Na₂MgIn₂S₅ (R3m) | DFT (r2SCAN) | computed Eg: 0.74 eV
Pb₂(BO₃)Br (P321) | r2SCAN+rVV10 | computed Eg: 3.62 eV [experiment: band gap 3.33 eV (UV absorption edge)]
KCaBi (P4/nmm) | hybrid DFT (HSE06) | computed Eg: 1.48 eV
Sr₂GdBiO₆ (P2₁/c) | DFT (r2SCAN) | computed Eg: 2.49 eV
Be₂Al₂Se₅ (P2₁) | hybrid DFT (HSE06) | computed Eg: 3.64 eV
cubic double perovskite cesium sodium lanthanum bromide | hybrid DFT (HSE06) | computed Eg: 5.53 eV
tetragonal lithium metaborate | evGW0 | computed Eg: 11.15 eV [experiment: LiBO2 (P21/c): optical gap 7.56 eV (vacuum-UV transmission cutoff)]
LiNbN₂ (R-3m) | hybrid DFT (HSE06) | computed Eg: 1.77 eV
Hf₂Al₃Ge₃ (P-4m2) | DFT (r2SCAN) | computed Eg: 0.00 eV
Ca₂TiSiO₆ (P2₁/c) | hybrid DFT (HSE06) | computed Eg: 4.46 eV
Be₂AlCN (R3m) | r2SCAN+rVV10 | computed Eg: 1.62 eV
CsBa₂YPa₂O₉ (P-3m1) | hybrid DFT (HSE06) | computed Eg: 5.29 eV
Na₂PbI₄ (Cmmm) | hybrid DFT (HSE06) | computed Eg: 3.57 eV
Sb (antimony) (I-43d) | DFT (PBE) | computed Eg: 0.00 eV [experiment: Sb (amorphous): band gap 0.1 eV]
LuAgSe₂ (I4₁md) | r2SCAN+rVV10 | computed Eg: 0.95 eV
Heusler Pd2MnSb (Fm-3m) | DFT (r2SCAN) | computed Eg: 0.00 eV
Cu₅Te₃ (R-3m) | rev-vdW-DF2 | computed Eg: 0.00 eV
Y₂SeS₂ (Pnma) | hybrid DFT (HSE06) | computed Eg: 1.34 eV
ScCuZnP₂ (P-3m1) | DFT (r2SCAN) | computed Eg: 0.18 eV
Sn₅Sb₂Te₈ (P-3m1) | r2SCAN+rVV10 | computed Eg: 0.00 eV
beta-barium hexafluorozirconate | hybrid DFT (HSE06) | computed Eg: 8.72 eV
MnZnSb (P2₁/m) | hybrid DFT (HSE06) | computed Eg: 0.00 eV
B₂SeS₂ (Cm) | r2SCAN+rVV10 | computed Eg: 2.29 eV
YTh₂As₃ (I4/mmm) | DFT (r2SCAN) | computed Eg: 0.00 eV